Neutral V_{Cd} in CdSiAs₂ (R3m, no. 160) (28 atoms per supercell) was studied in PBEsol, where its mean outward shift of the defect site's first shell of neighbours equals -0.491 Å and its largest shift of a host atom equals 0.643 Å.
A (001)-oriented surface of strontium copper oxide SrCuO₂ (Cmcm, no. 63) (t_film = 4.0 Å) was studied in PBE, where its electron affinity equals 3.78 eV.
Within PBE, a (110)-oriented surface of Mn-Ni-Zn compound MnNiZn₂ (P4/mmm, no. 123) (t_film = 7.4 Å) (remark: doubtful: it includes the strain energy of another functional's geometry) is found to have a surface energy of 1.53 J/m².
Neutral V_{Hg} (next to 3 S and 1 Se) in ordered Hg₀.₄Zn₀.₆S₀.₄Se₀.₆ (Cm, no. 8) (30-atom cell, chemical potentials of the pure elements) was studied in r2SCAN (remark: doubtful: it includes the strain energy of another functional's geometry), where its defect formation energy equals 1.89 eV.
In the lab, Ag3AsO4 (P-43n) shows a volume of 14.31 Å³/atom (diffraction). Ag₃AsO₄ (P-43n, no. 218) was studied in SevenNet-0 (machine-learned potential), where its volume equals 15.2 Å³ per atom.
P substituting for S (site 4 of 4) in TaMo3S8 (P-6m2) (1 in 24) was studied in SevenNet-l3i5 (machine-learned potential) (remark: doubtful: it includes the strain energy of another functional's geometry), where its substitution energy equals 0.91 eV.
Within MACE-MPA-0+D3(BJ) (machine-learned potential), ordered Hf₀.₇₅Zr₀.₂₅O₂ (I-42m, no. 121) is found to have a volume of 11.2 Å³ per atom.
Neutral V_{Sc} in zinc-blende ScN (32 atoms per supercell) was studied in PBE, where its mean outward shift of the defect site's first shell of neighbours equals 0.350 Å and its largest shift of a host atom equals 0.350 Å.
Within PBEsol0, the (11-20) ordered Cd₀.₅Zn₀.₅O surface (P3m1, no. 156) (t_film = 10.1 Å) is found to have a calculated smallest direct gap of 2.706 eV.
Within LDA, the (110) surface of Mn2FeNi (P4mm) (3.5 Å film) is found to have a net moment of 2.59 μB per atom.
Within PBE, a (100)-oriented surface of Ni-Zn-Sn compound NiZnSn₈ (C222, no. 21) (t_film = 9.7 Å) is found to have a surface energy of 0.50 J/m².
Within PBEsol, the (101) surface of Ce2BiO2 (I4/mmm) (7.6 Å film) is found to have a surface energy of 0.97 J/m².
When TiPbO3 (P4mm) is measured, the volume is 12.62 Å³/atom (298 K, diffraction). tetragonal perovskite TiPbO₃ was studied in MACE-MPA-0 (machine-learned potential), where its volume equals 14.4 Å³ per atom.
Within r2SCAN, ordered Si₀.₅Ge₂.₅N₄ (Pm, no. 6) (remark: doubtful: it includes the strain energy of another functional's geometry) is found to have an energy of formation of -0.35 eV per atom.
Experiment gives ZrO2 (P21/c) a volume of 11.73 Å³/atom (298 K, diffraction). monoclinic ZrO₂ was studied in rigid-ion Morse (force field), where its volume equals 11.8 Å³ per atom.
A (11-20)-oriented surface of vanadium niobium carbide VNbC₂ (P-6m2, no. 187) (t_film = 6.1 Å) was studied in PBEsol, where its work function equals 3.85 eV.
the Pd-In compound PdIn₂ (I4/mmm, no. 139) was studied in optB88-vdW, where its density of states within about 0.2 eV of the Fermi level equals 0.247 states/eV per atom and its mean Fermi velocity equals 11.09 10⁵ m/s.
In the lab, Ta2O5 (phase not stated) shows an electron affinity of 3.2 eV. The (110) surface of Ta2O5 (Cmmm) (11.0 Å film) was studied in RPBE, where its electron affinity equals 4.11 eV.
the Co-Al compound CoAl₇ (C2/m, no. 12) was studied in PBEsol, where its density of states within about 0.2 eV of the Fermi level equals 0.462 states/eV per atom.
Within r2SCAN+rVV10, the titanium niobium oxide TiNbO₄ (I-4m2, no. 119) (remark: doubtful) is found to have a density of states within about 0.4 eV of the Fermi level of 0.411 states/eV per atom and a spin polarisation near the Fermi level of 63.68 %.
Neutral V_{In} in indium gallium cadmium oxide InGaCdO₄ (R3m, no. 160) (28 atoms per supercell) was studied in PBEsol, where its net spin moment of the cell equals 3 μB and its largest spin moment on one atom equals 0.420 μB.
Within PET-MAD-S 1.6 (machine-learned potential), the lithium beryllium lead germanide LiBe₂PbGe (P4/nmm, no. 129) is found to have a volume of 16.8 Å³ per atom.
The (100) surface of ZnSiO3 (C2/m) (14.9 Å film) was studied in revPBE, where its calculated band gap equals 1.55 eV.
Within HSE06@PBE, an ultrathin sheet of ordered WS₁.₅Se₀.₅ (Pm, no. 6) (layer count 2) is found to have a calculated band gap of 1.76 eV.